Computed values

r2SCAN predicts that molybdenum incorporated on the tantalum sublattice (site 3 of 3) in TiTa₆C₇ in R-3m, #166 (dopant: Mo, 16.7%) has a DOS near EF (about ±0.4 eV) of 0.341 states/eV per atom.
HSE06 predicts that a (101) slab of PtRh₂ in I4/mmm, #139 (thickness t = 10.5 Å) (remark: doubtful: it includes the strain energy of another functional's geometry) has a specific surface energy of 2.26 J/m2.
r2SCAN gives tin incorporated on the arsenic sublattice (site 4 of 4) in GaIn₂PAs₂ in Pm, #6 (1 in every 8 substituted) a cell length a of 7.222 Å, a b-axis length of 4.168 Å, a c-axis length of 10.42 Å, an average of the 4 shortest interatomic distances from the doping site of 2.736 Å and a per-atom volume change ΔV/V0 of 1.927 %.
PBEsol gives a neutral nickel monovacancy (site 1 of 3) in Al₈AgNi₆Pt in Cmmm, #65 (32-atom supercell, referenced to the pure elements) a formation enthalpy of 1.14 eV.
PET-OMat-S (machine-learned potential) predicts that Y2IrNi in P21/m has a V/N of 21.0 A^3/atom.
HISS predicts that Pd₇Pt₂ in P-62m, #189 has a DOS near EF (about ±0.4 eV) of 1.129 states/eV per atom.
LDA predicts that Ag4Al3GaSe8 in P1 has an electron effective mass of 0.11 m0.
LDA+U predicts that V₂AlScO₈ in I-4m2, #119 (remark: doubtful: it includes the strain energy of another functional's geometry) has an excess enthalpy over a mechanical mixture of I41/amd ScVO₄ and I41/amd AlVO₄ of 40.07 meV atom⁻¹.
r2SCAN predicts that a (100) slab of Zn₃Se₂Te in I-4m2, #119 (thickness t = 6.1 Å) has an electron affinity χ of 3.51 eV.
MACE-MPA-0 (machine-learned potential) predicts that aluminum incorporated on the indium sublattice in CsCl-type InPd (1 in every 16 substituted) has an energy of substitution of -0.50 eV.
PBEsol predicts that Ni₆ZrHf₃ in Cm, #8 has a formation energy of -0.43 eV atom⁻¹.
r2SCAN+D3(BJ) predicts that a neutral selenium monovacancy (site 2 of 4) in Pt₃TiSe₈ in P-3m1, #164 (36-atom supercell, referenced to the pure elements) has a formation enthalpy of 1.98 eV.
HSE06 gives antimony incorporated on the calcium sublattice in β-calcium tetraborate (1 in every 4 substituted) a cell length a of 10.68 Å, a b-axis length of 4.395 Å, a c-axis length of 4.208 Å, an average of the 5 shortest interatomic distances from the doping site of 2.433 Å and a per-atom volume change ΔV/V0 of 1.875 %.
r2SCAN gives a neutral sodium monovacancy in AlCa₃Na₃Sb₄ in P6₃mc, #186 (44-atom supercell, referenced to the pure elements) (remark: doubtful) a formation enthalpy of 1.63 eV.
HISS gives molybdenum incorporated on the aluminum sublattice in B20 AlPt in P2₁3, #198 (1 in every 16 substituted) (remark: doubtful) a total magnetic moment per cell of 2.126 Bohr magnetons.
PBEsol predicts that a (110) slab of BiAu₄Pd₅ in P4/mmm, #123 (thickness t = 7.1 Å) (remark: doubtful: the cells may differ in a second way, such as a distortion that only some of them made, so their differences needn't come from the stated change) has a work function Φ of 5.11 eV.
mBEEF predicts that a neutral Sn-on-Se antisite in Sn4SeTe3 in P2/c (32-atom cell, from the pure elements) (remark: doubtful: it includes the strain energy of another functional's geometry) has a formation enthalpy of 1.02 eV.
r2SCAN+SOC predicts that In₅N₂PAs₂ in R3m, #160 has a DOS near EF (about ±0.2 eV) of 0.076 states/eV per atom.
r2SCAN+rVV10 predicts that NiWO4 in P2/c (remark: not the ground state) has a largest atomic spin magnetic moment of 1.679 Bohr magnetons. As measured, NiWO4 (P2/c) has an ordered moment of 2.25 μB (single crystal, for Ni, single-crystal neutron diffraction).
PET-OMat-S (machine-learned potential) gives Cu₂Pt₃Co in Pmm2, #25 a softest optical mode frequency at q = 0 (negative if unstable) of 64.06 cm-1.
r2SCAN+SOC gives Cu substituting for Zn in CaMgYZn in F-43m (1 in 8) a DOS near EF (about ±0.4 eV) of 0.666 states/eV per atom.
r2SCAN+D4 predicts that a neutral S-on-Se antisite in Lu4Se3S in Pm-3m (32-atom cell, from the pure elements) has a formation enthalpy of -0.88 eV.
TM gives SnBi₂CaO₆ in R3, #146 a theoretical largest energy gap near the Fermi level of 3.089 eV and a theoretical highest occupied to lowest unoccupied eigenvalue gap of 3.089 eV.
r2SCAN-L gives a neutral tantalum monovacancy in TaPO₅ in P4/nmm, #129 (28-atom host supercell) (remark: doubtful: differences from other cells or methods may come from unequal k-meshes, smearings or other settings) a largest atomic spin magnetic moment of 1.513 Bohr magnetons.
r2SCAN+D3(BJ)-ATM gives a neutral P vacancy (site 3 of 7) in Ga5Al2P7 in R3m (42-atom cell, from the pure elements) (remark: doubtful: it includes the strain energy of another functional's geometry) a formation enthalpy of 4.06 eV.
r2SCAN+D3(BJ) predicts that iron incorporated on the tellurium sublattice in hexagonal gallium(II) telluride (1 in every 16 substituted) (remark: doubtful: the moment doesn't fit the electron count, so bands are partly filled on this k-mesh) has a total magnetic moment per cell of 3.685 Bohr magnetons and a largest atomic spin magnetic moment of 3.341 Bohr magnetons.
HSE06 gives a (10-10) slab of Ir₃ZrY₂ in P6₃/mmc, #194 (thickness t = 4.9 Å) a DOS near EF (about ±0.2 eV) of 0.706 states/eV per atom.
SOGGA11 predicts that a neutral Ru vacancy in RuGa in P4/mmm (under -1.5% of biaxial strain in the (001) plane, 32-atom cell) has a DOS near EF (about ±0.4 eV) of 0.769 states/eV per atom.
r2SCAN+rVV10 predicts that silver incorporated on the titanium sublattice in ilmenite-type zinc metatitanate (1 in every 8 substituted) has a total magnetic moment per cell of 1 Bohr magnetons and a largest atomic spin magnetic moment of 0.375 Bohr magnetons.
HSE06 predicts that Nb substituting for Ta (next to 2 Ta and 6 W) in Ta3W13 in Amm2 (1 in 6) has a DOS near EF (about ±0.4 eV) of 0.307 states/eV per atom.
MACE-MPA-0 (machine-learned potential) gives cadmium incorporated on the bismuth sublattice (next to 1 Bi and 3 Pd) in Bi₈Pd₃Pt in R-3, #148 (1 in every 16 substituted) an energy of substitution of 0.40 eV.
r2SCAN+D3(BJ)-ATM predicts that antimony incorporated on the zinc sublattice (next to 4 Te) in Zn₅SSe₂Te₂ in I-4m2, #119 (1 in every 15 substituted) has an energy of substitution of 3.41 eV.